HSE06 predicts that the neutral H self-interstitial (H_i) in CsH4AlO2F4 (C2/c, monoclinic) (supercell of 24 atoms) (remark: doubtful) has a largest spin moment on one atom of 0.755 μB.

PET-OMAD-S (machine-learned potential) gives Al2GaCa (Pnma, orthorhombic) a lowest optical phonon at the zone centre (negative if imaginary) of 62.61 cm⁻¹.

BEEF-vdW predicts that the (100) surface of Al2Ga3InP6 (C2, monoclinic) (thickness t = 17.6 Å) (remark: doubtful: it includes the strain energy of another functional's geometry) has a surface energy of 0.89 J/m².

r2SCAN gives Mn substituting for In (Mn_In) in CsCl-type InRh (Pm-3m, cubic) (1 of 16 replaced) a lattice constant a of 3.195 Å, a mean distance from the doped site to its 8 nearest neighbours of 2.762 Å and a change in volume per atom of -0.854 %.

MACE-MPA-0 (machine-learned potential) predicts that MoW3Nb (Fmm2, orthorhombic) has a volume of 16.4 Å³ per atom.

r2SCAN gives a neutral N vacancy (next to 3 Cr and 3 Ti) in Ti4CrCN4 (R-3m) (40-atom cell) a density of states within about 0.4 eV of the Fermi level of 0.368 states/eV per atom, a spin polarisation near the Fermi level of -11.33 %, a net spin moment of the cell of 7.205 μB and a largest spin moment on one atom of 2.356 μB.

PBEsol predicts that the (100) surface of TlAuI6 (C2/m) (14.4 Å film) has a surface energy of 0.17 J/m².

MS1 predicts that B substituting for C (B_C) in Ti2CSb (R-3m, rhombohedral) (1 of 7 replaced) (remark: doubtful: it includes the strain energy of another functional's geometry) has a substitution energy of 0.69 eV.

HSE06 gives Ge substituting for Bi in BiAlO3 (P4mm) (1 in 8) a substitution energy of 1.22 eV.

HISS+SOC gives the (11-20) surface of CoRuTa2Si2 (R-3m, rhombohedral) (thickness t = 5.9 Å) a density of states within about 0.2 eV of the Fermi level of 0.522 states/eV per atom.

r2SCAN+rVV10 gives Cu substituting for Mg (site 2 of 2) in Mg2SiO4 (P-3m1) (1 in 12) a net spin moment of the cell of 1 μB and a largest spin moment on one atom of 0.697 μB.

LDA gives zinc blende CdSe a volume of 27.5 Å³ per atom. In experiments on CdSe (P63mc), the volume is 28.05 Å³/atom (diffraction).

vdW-DF2 gives Pb substituting for In (Pb_In) in Hf4In2ScN7 (C2/m, monoclinic) (1 of 4 replaced) (remark: doubtful: it includes the strain energy of another functional's geometry) a substitution energy of 0.53 eV.

optB86b-vdW predicts that Pt3CoFe2 (P4/mmm, tetragonal) has a density of states within about 0.4 eV of the Fermi level of 0.951 states/eV per atom, a spin polarisation near the Fermi level of -39.30 % and a largest spin moment on one atom of 2.790 μB.

r2SCAN+rVV10 predicts that Cu2AgPS4 (Pmn2_1, orthorhombic) has a computed widest gap near the Fermi level of 1.492 eV and a computed gap between filled and empty levels of 1.492 eV.

r2SCAN predicts that Al substituting for Ge (Al_Ge) (next to 3 Ge and 1 Sn) in Sn5Ge3Si4 (P3m1, trigonal) (1 of 9 replaced) (remark: doubtful) has a substitution energy of 0.01 eV.

HSE06 predicts that a two-dimensional crystal of TeSe2 (remark: doubtful: the cell's symmetry or starting geometry may have kept it from a lower structure) has an electron affinity of 3.65 eV.

r2SCAN predicts that vanadium substituting for Hf in TiHf2S2Se4 (P-3m1, trigonal) (1 of 8 replaced) (remark: doubtful: it includes the strain energy of another functional's geometry) has a substitution energy of 2.34 eV.

r2SCAN predicts that In3Pd2Hf3 (P-62m, hexagonal) has a volume of 19.9 Å³ per atom.

HSE06 gives the (001) surface of GaBi3O6 (P2_1/c, monoclinic) (thickness t = 8.1 Å) a computed band gap of 3.51 eV.

HISS predicts that the (001) surface of Ir8W (I4/mmm, tetragonal) (thickness t = 3.8 Å) (remark: doubtful: it includes the strain energy of another functional's geometry) has a surface energy of 3.74 J/m².

LDA gives the (101) surface of NiCr4V5 (P4/mmm, tetragonal) (thickness t = 5.7 Å) a computed band gap of 0.00 eV.

GAM predicts that a neutral Ga antisite on the P site (Ga_P) (next to 1 Ga and 3 In) in Ga2InP3 (Pmn2_1, orthorhombic) (supercell of 24 atoms) (remark: doubtful) has a net spin moment of the cell of 0.243 μB and a largest spin moment on one atom of 0.035 μB.

PBEsol gives the (100) surface of BaZn2Al5 (Immm) (10.6 Å film) a work function of 3.71 eV.

LDA predicts that Bi substituting for Se (next to 1 Ta and 2 W) in Ta2NbWSe8 (Pmm2) (1 in 16) has a density of states within about 0.4 eV of the Fermi level of 0.601 states/eV per atom.

PBEsol predicts that P substituting for Se (P_Se) in chalcopyrite AlAgSe2 (1 of 16 replaced) has a net spin moment of the cell of 0.995 μB and a largest spin moment on one atom of 0.229 μB.

HSE06 predicts that the (100) surface of Nb2WTiO8 (Cmmm) (6.8 Å film) has a computed band gap of 0.00 eV.

HSE06 predicts that a neutral Sr vacancy (V_Sr) in Ga2Rh2Sr (I4/mmm, tetragonal) (supercell of 25 atoms) has a density of states within about 0.4 eV of the Fermi level of 0.201 states/eV per atom.

r2SCAN gives N substituting for O (4-fold site) in Ba2LaSbO6 (C2/m) (1 in 24) a net spin moment of the cell of 1 μB and a largest spin moment on one atom of 0.702 μB.

Hartree-Fock predicts that Sn2Ge11Si3 (Pm) has a computed widest gap near the Fermi level of 5.688 eV and a computed gap between filled and empty levels of 5.688 eV.

PBEsol predicts that the (11-20) surface of Y4RuCu2Zn (R-3m) (9.7 Å film) has a work function of 3.24 eV.

LDA predicts that the (100) surface of Al2InZn2 (I4/mmm, tetragonal) (thickness t = 7.9 Å) (remark: doubtful) has a density of states within about 0.2 eV of the Fermi level of 0.355 states/eV per atom.